Pd6Ge2As [P31m], Pb_Ge, 1/12 substitution by r2SCAN-L (remark: doubtful: it includes the strain energy of another functional's geometry) -> ΔE_sub 0.72 eV
(1 0 0) Y2Cu2O5 surface [C2/m], 11.5 Å thick layer by HSE -> near-Fermi-level density of states (DOS, window half-width ≈ 0.2 eV) 0.203 states/eV per atom
Hf2Sn2PtSe10, freestanding sheet by mTASK -> electron affinity 4.47 eV
Ba5Cd6 [P-6m2] by GGA-PBEsol -> near-Fermi-level density of states (DOS, window half-width ≈ 0.4 eV) 0.876 states/eV per atom
Ca3Pt2In3 [P31m], Pd_Pt, 1/6 substitution by HSE -> ΔE_sub 0.24 eV
Tl5Te3 [I4/mcm], S_Te (10-fold site), 1/12 substitution by r²SCAN -> near-Fermi-level density of states (DOS, window half-width ≈ 0.4 eV) 0.323 states/eV per atom
NbMo7 [R-3m], V_Mo (q = 0) (site 3 of 3), 32-atom supercell, Mo-rich conditions by PET-MAD-S 1.6 (machine-learned potential) -> E_f 3.00 eV
tetragonal Fe2B [I4/mcm] by r²SCAN -> near-Fermi-level density of states (DOS, window half-width ≈ 0.4 eV) 0.462 states/eV per atom, degree of spin polarisation around EF -44.38 %, largest local spin magnetic moment μ_spin 2.496 Bohr magnetons [experiment: ordered moment 1.9 μB (tetragonal CuAl2-type, for Fe)]
Sn4Ge4SeSTe6 [Pm] by DFT-LDA -> formation energy per atom -0.23 eV per atom
PdSiGe2P2 [P1] by r²SCAN -> mean Ge–neighbor distance (4 nearest neighbors) 2.403 Å
Mn4Al3 [I4/mmm], (001) surface, 10.4 Å film by GGA-PBEsol -> near-Fermi-level density of states (DOS, window half-width ≈ 0.2 eV) 0.983 states/eV per atom
Ca4ZnO5 [I4] by GGA-PBEsol -> calculated minimum direct energy gap 3.296 eV
(0 1 0) PbS2 surface [Pnnm], 10.5 Å thick layer by r²SCAN -> surface energy σ 0.21 J/m²
rocksalt CdS by r²SCAN -> median photon energy of the optical transitions 5.006 eV
V14WMo [Cmmm], neutral W-on-V antisite (site 2 of 6), 32-atom cell, from the pure elements by r2SCAN+SOC -> E_f -0.07 eV
PdSnSe3, Bi_Se (next to 3 Pd) in a sheet, 1/12 substitution by r²SCAN -> lattice constant a 3.857 Å, cell length b 6.676 Å, vertical distance between the top and bottom atoms 6.623 Å, average of the 3 shortest interatomic distances from the doping site 2.737 Å, relative change in area per atom 1.788 %
(0 0 1) LiLaSn2 surface [Cmcm], 11.3 Å thick layer by r²SCAN -> near-Fermi-level density of states (DOS, window half-width ≈ 0.2 eV) 0.443 states/eV per atom
rhombohedral Bi2Te3, freestanding sheet, thickness of 2 layers by r2SCAN+rVV10 -> calculated energy band gap 0.88 eV [experiment: Bi2Te3 (rhombohedral tetradymite, R-3m): band gap 0.14 eV (film, 10 layers, 300 K, ARPES)]
GdNiAl [P-62m] by r²SCAN -> total magnetic moment per atom 2.47 μ_B/atom
(1 1 0) TiCu2Ga surface [Fm-3m], 8.4 Å thick layer by HSE03 -> calculated energy band gap 0.00 eV
Ag5Al7 [Pm], Pt_Ag (site 4 of 5), 1/10 substitution by r²SCAN -> lattice constant a 5.704 Å, cell length b 3.918 Å, lattice parameter c 9.153 Å, average of the 12 shortest interatomic distances from the doping site 2.833 Å, volume change per atom -1.541 %
BeCu2I4 [I-42m] by HSE -> calculated energy band gap 3.65 eV
ScIn3Zn2N2 [Amm2] by PET-MAD-S 1.6 (machine-learned potential) -> highest Γ-point phonon frequency of the simulation cell 485.2 1/cm
(1 0 0) BaZnTiSe4 surface [P4/nbm], 12.2 Å thick layer by PET-OMat-S (machine-learned potential) -> surface energy σ 0.15 J/m²